CuFe7C2 (P4/mmm), -1.5% biaxial strain in the (001) plane; DFT-PBEsol (remark: doubtful: it includes the strain energy of another functional's geometry); energy relative to the unstrained cell: 21.68 meV/atom
CrMoN₂ (R-3m, No. 166), using the TiMoN₂ cell parameters; DFT-PBE; density of states within about 0.2 eV of the Fermi level: 0.551 states/eV per atom; mean Fermi velocity: 3.924 10⁵ m/s; spin polarisation near the Fermi level: 35.06 %; largest spin moment on one atom: 2.822 μB
Ti₃MoSi₃Ge (Pm, No. 6); PET-MAD-S 1.6 (machine-learned potential); lowest optical phonon at the zone centre (negative if imaginary): 109.5 cm⁻¹
L12 Fe3Ga (Pm-3m); PET-OMat-S (machine-learned potential); volume: 12 Å³ per atom [measured: volume 12.67 Å³/atom (diffraction)]